Computed values

triclinic Cd2Be3Se4S (P1) by r²SCAN+rVV10 → volume 20.3 A^3/atom
orthorhombic GeSi4H2 (Cmcm) by r²SCAN+D4 → volume 17.8 A^3/atom
alpha-Fe2O3 (R-3c) by DFT-HSE06 → volume 10.0 A^3/atom [expt.: volume = 10.06 Å³/atom (diffraction)]
orthorhombic Sr2PdO3 (Pmm2) by r²SCAN+rVV10 → volume 15.0 A^3/atom [expt.: Sr2PdO3 (Immm): volume = 15.10 Å³/atom (diffraction)]
orthorhombic Sr2FeCrO5 (Pmc2_1) by r²SCAN+U → volume 13.4 A^3/atom
trigonal NaLi2SF (P3m1) by r²SCAN+rVV10 → volume 14.5 A^3/atom
rhombohedral NaBiO3 (R-3c) by DFT-HSE06 → volume 14.6 A^3/atom [expt.: NaBiO3 (R-3): volume = 14.30 Å³/atom (diffraction)]
triclinic Ga2Nb11O18 (P-1) by DFT-r2SCAN → volume 13.0 A^3/atom
trigonal LiTa6Nb12C15S6 (P-31m) by DFT-r2SCAN → volume 12.9 A^3/atom
orthorhombic La2Ir2O7 (Pnnm) by DFT-r2SCAN → volume 13.3 A^3/atom
UTa3 (Fm-3m) by r²SCAN+rVV10 → volume 18.7 A^3/atom
monoclinic Cs16W7O29 (Pm) by DFT-r2SCAN → volume 24.9 A^3/atom